First-principles data

Q: What does PBE+U give for FeNaS₂O₈ (P3̄m1)?
A: The volume is 13.2 Å³/atom.

Q: What does GFN1-xTB (tight binding) give for titanium niobium nitride (Ti₄NbN₅) (R3̄m) (+0.8% uniaxial strain parallel to [0001])?
A: The volume is 8.6 Å³/atom.

Q: What does PET-OMat-S (machine-learned potential) give for cubic BaPbO3 (Pm-3m)?
A: The volume is 16.5 Å³/atom.
When BaPbO3 (C2/m) is measured, the volume is 15.47 Å³/atom (diffraction).

Q: What does PET-OMat-S (machine-learned potential) give for AgLiH2O2 (Pm) (at 4 GPa)?
A: The volume is 9.8 Å³/atom.

Task: estimate the CHGNet 0.3.0 (machine-learned potential) result for Be2MgZn2O5 (Cm) (-1.5% biaxial strain in the (001) plane).
Answer: volume 9.8 Å³/atom

Task: estimate the DFT (PBEsol) result for silver chromium disulfide (C2/m) (+2.4% equibiaxial strain in (001)).
Answer: volume 18.4 Å³/atom
Experimentally, unstrained AgCrS2 (R3m) has a volume of 17.93 Å³/atom (4 K, diffraction).

Q: What does SevenNet-l3i5 (machine-learned potential) give for Co₃IrGeSi₃ (R3) (at 6 GPa)?
A: The volume is 11.6 Å³/atom.

Q: What does DFT (PBE) give for lutetium gallium germanide (LuGaGe) (P6̄m2)?
A: The volume is 20.1 Å³/atom.

Task: estimate the SevenNet-l3i5 (machine-learned potential) result for Zr₃CN₂ (C2/m).
Answer: volume 12.6 Å³/atom

Q: What does PET-MAD-S 1.6 (machine-learned potential) give for Ca2AsF (R-3m)?
A: The volume is 21.6 Å³/atom.

Q: What does PET-OMat-S (machine-learned potential) give for zirconium tungsten oxide (ZrW₃O₈) (P4̄m2) (remark: doubtful: it relaxed to a cell whose proportions differ from the given one's by over 8%)?
A: The volume is 14.0 Å³/atom.

Q: What does rev-vdW-DF2 give for CaSnCl4 (P4/nmm) (at 4 GPa)?
A: The volume is 22.5 Å³/atom.

Task: estimate the PET-MAD-S 1.6 (machine-learned potential) result for ScBN₂ (R3m).
Answer: volume 10.1 Å³/atom

Q: What does DFT (PBEsol) give for cubic perovskite strontium hafnium oxide?
A: The volume is 13.8 Å³/atom.

Task: estimate the DFT (PBEsol) result for ordered GaP₀.₆As₀.₄ (R3m) (-0.5% uniaxial strain parallel to [0001]).
Answer: volume 21.0 Å³/atom

Q: What does PBE+D3(BJ) give for ordered MoS₁.₂₅Se₀.₇₅ (Cm)?
A: The volume is 18.1 Å³/atom.